First-principles data

At the RPBE level, ZrTiGe in Cmcm, orthorhombic (-1.2% equibiaxial strain in (001)) shows a volume of 18.6 Å³ per atom.
According to DFT-PBE, cubic MnRbF3 has a largest spin moment on one atom of 4.117 μB.
According to PBE+D3(BJ), VTa3S8 in P3m1, trigonal has a calculated band gap of 0.00 eV.
At the PBE+U level, CrLiCsO3 in Cmcm, orthorhombic shows a formation energy of -2.03 eV per atom.
At the DFT-HSE06 level, LaSb2FeO6 in R3, rhombohedral shows a net magnetic moment of 0.50 μB per atom.
At the DFT-PBE level, ScY2AsN4 in Pmm2, orthorhombic (under 2 GPa) shows a volume of 15.4 Å³ per atom.
According to PBE0@PBE, berlinite (AlPO4) (uniaxially strained by +3% along [11-20], zero transverse strain) has a calculated band gap of 8.28 eV. Measurements on unstrained AlPO4 (phase not stated) find an optical gap of 8.1 eV.
According to DFT-PBE, Sn3SiS8 in R-3m has a calculated band gap of 0.78 eV.
According to B3LYP, SnPtS2Se2 in P3m1, trigonal has a calculated smallest direct gap of 2.114 eV.
According to DFT-PBE, willemite-II Si3N4 in I-43d (+2% uniaxial strain along [001]) has a density of 3.391 g/cm³, a mean distance to the nearest neighbour of 1.757 Å, a shortest distance from N to its first shell of neighbours of 1.756 Å, a longest distance from N to its first shell of neighbours of 1.761 Å and a mean transverse strain of -0.684 %. Experimentally, unstrained Si3N4 (phase not stated) has a density of 3.184 g/cm³.
According to HSE03, SnBaO2 in P4mm, tetragonal (-1.5% equibiaxial strain in (001)) has a calculated smallest direct gap of 2.263 eV.
At the PBEsol+D3 level, ordered Sb2S1.5Se1.5 in Pmc2_1, orthorhombic (uniaxially strained by +3.6% along [001], zero transverse strain) shows a mean electron effective mass of 0.36 electron masses.
At the DFT-PBE level, Ru2PtNiGe4 in Pm shows a lattice constant a of 5.703 Å, a lattice constant b of 3.257 Å, a lattice constant c of 6.509 Å, a density of 10.25 g/cm³, a mean distance to the nearest neighbour of 2.451 Å and a β of the conventional cell of 90.28 °.
At the revTPSS level, Fe2AsBr in P-6m2 (spins ferromagnetic) shows a calculated band gap of 0.00 eV.
At the DFT-PBE level, ordered Ga0.5Al1.5S3 in R3, rhombohedral shows a hole mass (harmonic mean over directions) of 0.662 m_e, a shear modulus (Hill average) of 45.96 GPa, a Young's modulus (Hill average) of 118.4 GPa, an elastic constant C11 of 165.4 GPa and an elastic constant C12 of 68.70 GPa.
According to DFT-PBEsol, NaAlS2 in I41/amd has a lowest optical phonon at the zone centre (negative if imaginary) of -183.0 cm⁻¹, a mean electronic relative permittivity of 6.219, a long-wavelength refractive index (mean over directions) of 2.494 and a birefringence (extraordinary less ordinary index) of -0.109.
At the DFT-PBE level, Ti5NbO12 in C2/m, monoclinic ((001) biaxial strain, ε_∥ = -2.4%, ε_⊥ = 0) (remark: doubtful: the average over energy may be far from the value at the Fermi level itself, and can even change the other way) shows a density of states within about 0.4 eV of the Fermi level of 0.269 states/eV per atom.
According to DFT-r2SCAN, ordered Ta0.4Nb0.6N in C2/m, monoclinic has a formation energy of -1.11 eV per atom.
At the DFT-PBE level, TcKO4 in I4_1/a, tetragonal (under 3 GPa) shows a volume of 16.3 Å³ per atom. In experiments on TcKO4 (I41/a) at ambient pressure, the volume is 16.99 Å³/atom (diffraction).
At the rSCAN level, double perovskite AgRb2SbCl6 shows a hole mass (harmonic mean over directions) of 0.390 m_e.
At the DFT-PBE level, Ru2Hf4BN in P-3m1, trigonal (with the lattice vectors of Hf4Mo2BN) shows a density of states within about 0.2 eV of the Fermi level of 0.743 states/eV per atom.
According to HSE06@PBE, GaP in R-3m, rhombohedral (-1% equibiaxial strain in (11-20)) has a calculated smallest direct gap of 1.914 eV. In the lab, unstrained GaP (F-43m) shows a smallest direct gap of 2.74 eV.
At the LDA (VWN) level, rutile HfO2 in P4_2/mnm, tetragonal shows a calculated smallest direct gap of 3.834 eV. Experimentally, HfO2 (phase not stated) has a smallest direct gap of 5.9 eV.
According to DFT-HSE06, Al3GaSb2As2 in Pmm2 has a calculated smallest direct gap of 1.280 eV.